Task: estimate the HSE06 result for RhSe2 (space group #58).
Answer: computed band gap 0.0 eV
In the lab, RhSe2 (phase not stated) shows an optical gap of 0.6 eV (300 K, direct).

Task: estimate the r2SCAN result for TiAgZn2 (space group #123).
Answer: computed band gap 0.0 eV

Task: estimate the HSE06 result for YPtAs (space group #194).
Answer: computed band gap 0.0 eV

Q: What does HSE06 give for beta-BeO?
A: The computed band gap is 9.1 eV.
In experiments on BeO (wurtzite, P63mc), the band gap is 10.6 eV.

Task: estimate the HSE06 result for KMoCl6 (space group #15).
Answer: computed band gap 1.4 eV

Task: estimate the r2SCAN result for Y2NiIr2 (space group #15).
Answer: computed band gap 0.0 eV

Task: estimate the r2SCAN result for TiNbPd2 (space group #47).
Answer: computed band gap 0.0 eV

Q: What does HSE06 give for C14H16Cl2N2O6 (space group #2)?
A: The computed band gap is 2.5 eV.

Task: estimate the HSE06 result for C10H10CuN4O6 (space group #14).
Answer: computed band gap 3.8 eV

Q: What does HSE06 give for Cu(NH3)2CO3 (space group #14)?
A: The computed band gap is 3.9 eV.

Task: estimate the HSE06 result for Sr3CaBi2O9 (space group #2).
Answer: computed band gap 2.3 eV

Q: What does HSE06 give for B20 FeGe (space group P213)?
A: The computed band gap is 0.0 eV.
Experimentally, FeGe (P213) has a band gap of 0 eV (a metal, no gap).

Q: What does r2SCAN give for Ni15CuGe4 (space group #123)?
A: The computed band gap is 0.0 eV.

Q: What does HSE06 give for LiFe(SeO4)Cl (space group #11)?
A: The computed band gap is 3.3 eV.

Task: estimate the HSE06 result for Pu2BrCl8 (space group #2).
Answer: computed band gap 1.6 eV

Q: What does HSE06 give for ScSb3Te6 (space group #166)?
A: The computed band gap is 1.0 eV.